First-principles data

1. hexagonal CsZrI3 (P63/mmc, no. 194): MACE-MPA-0 (machine-learned potential) formation enthalpy -1.23 eV per atom
2. orthorhombic BaAu2SiSe4 (I222, no. 23): r²SCAN formation enthalpy -0.87 eV per atom
3. rhombohedral Gd6Pd7Cd (R-3, no. 148): PBE+U formation enthalpy -0.77 eV per atom
4. B4PAsBiSb (Pm): PBEsol formation enthalpy 0.33 eV per atom
5. tetragonal Nb2CrAg (P4/mmm, no. 123): revTPSS (remark: doubtful: it relaxed to a cell whose proportions differ from the given one's by over 8%) formation enthalpy 0.23 eV per atom
6. orthorhombic HfTi2N2 (Immm, no. 71): PBEsol formation enthalpy -1.68 eV per atom
7. tetragonal Ge4SSeTe2 (P-4m2, no. 115): PBEsol formation enthalpy 0.05 eV per atom
8. Gd2Zn2In (P4/mbm): HSE06 formation enthalpy -0.44 eV per atom
9. Mg4Zn3O7 (R-3m): MACE-MPA-0+D3(BJ) (machine-learned potential) formation enthalpy -2.33 eV per atom
10. trigonal FeCoSe (P-3m1, no. 164): rev-vdW-DF2 formation enthalpy -0.04 eV per atom
11. trigonal SnSc4Te7 (P-3m1, no. 164): LDA (remark: doubtful: it includes the strain energy of another functional's geometry) formation enthalpy -1.00 eV per atom
12. hexagonal Mn4NiC2As (P-6m2, no. 187): BEEF-vdW formation enthalpy -0.01 eV per atom
13. monoclinic BaKBiTe3 (P21/m, no. 11): PBEsol formation enthalpy -0.95 eV per atom
14. cubic TiPdNiGa (F-43m, no. 216): RPA@r2SCAN formation enthalpy -0.60 eV per atom
15. orthorhombic Be8HfSc3 (Fmmm, no. 69): PBEsol+SOC formation enthalpy -0.07 eV per atom
16. tetragonal SbSO (I4/mmm, no. 139): HSE06 (remark: doubtful: it includes the strain energy of another functional's geometry) formation enthalpy -0.59 eV per atom
17. MnIrZn4 (C2/m): PBEsol formation enthalpy -0.11 eV per atom
18. trigonal RuCu3Al6 (P3m1, no. 156): mBEEF formation enthalpy -0.41 eV per atom
19. trigonal SnGeSi4 (P-3m1, no. 164): PBEsol formation enthalpy 0.09 eV per atom
20. tetragonal Cu2CdCl4 (I-42m, no. 121): LDA (remark: doubtful: it includes the strain energy of another functional's geometry) formation enthalpy -0.77 eV per atom
21. YCu2GeP (I4mm): vdW-DF2 (remark: doubtful: it includes the strain energy of another functional's geometry) formation enthalpy -0.31 eV per atom
22. monoclinic calcium tungstate (CaWO4) (P2/c, no. 13): WC (remark: doubtful: it includes the strain energy of another functional's geometry) formation enthalpy -2.76 eV per atom [expt.: CaWO4 (I41/a): formation enthalpy -1645 kJ/mol (298 K, Barin's thermochemical tables)]
23. Sc4TiSe3 (Cmmm): MS2 (remark: not the ground state; doubtful: it includes the strain energy of another functional's geometry) formation enthalpy -0.96 eV per atom
24. Ti4InSnC2 (P-6m2): GAM formation enthalpy -0.40 eV per atom
25. cubic Ba2IrS6 (Fm-3m, no. 225): MS-PBEl formation enthalpy -0.68 eV per atom
26. rhombohedral NaLaZr2O6 (R3, no. 146): LDA (remark: doubtful: it includes the strain energy of another functional's geometry) formation enthalpy -3.55 eV per atom
27. monoclinic SrCaN4 (C2, no. 5): PET-OMAD-S (machine-learned potential) formation enthalpy -0.66 eV per atom
28. tetragonal Ce2FeNiN (P4/mmm, no. 123): HSE06 formation enthalpy -0.27 eV per atom
29. rhombohedral La2SnBr2 (R-3m, no. 166): r2SCAN+rVV10 formation enthalpy -1.78 eV per atom
30. tetragonal PbSnS2 (P4/mmm, no. 123): PBEsol formation enthalpy -0.51 eV per atom
31. WTaMoRu5 (Cm): HSE06 formation enthalpy -0.13 eV per atom
32. monoclinic MgAlSc8Cd2Zn4 (P2/m, no. 10): MACE-MPA-0 (machine-learned potential) formation enthalpy -0.31 eV per atom